Experimentally, Ba3V2O8 (R-3m) has an optical gap of 3.57 eV (powder, diffuse reflectance edge).
Q: What does HSE06 give for Ba3V2O8 (R-3m)?
A: The theoretical E_gap is 5.38 eV.

Task: estimate the HSE06 result for C6H6BNO4 (P21/c, No. 14).
Answer: theoretical E_gap 3.45 eV

Q: What does HSE06 give for CoHf2N2 (I4/mmm, No. 139)?
A: The theoretical E_gap is 0.00 eV.

Q: What does HSE06 give for F6KNaPt (P312, No. 149)?
A: The theoretical E_gap is 5.07 eV.

Q: What does HSE06 give for C5H7N3S (P21/c)?
A: The theoretical E_gap is 4.94 eV.

Q: What does r²SCAN+U+rVV10 give for TlFeBr4 (Pnna)?
A: The theoretical E_gap is 2.00 eV.

Q: What does HSE06 give for C30H28Cl2N4O2Pt (P-1, No. 2)?
A: The theoretical E_gap is 3.58 eV.

Q: What does HSE06 give for Rb2Te4U (I4/mmm, No. 139)?
A: The theoretical E_gap is 0.00 eV.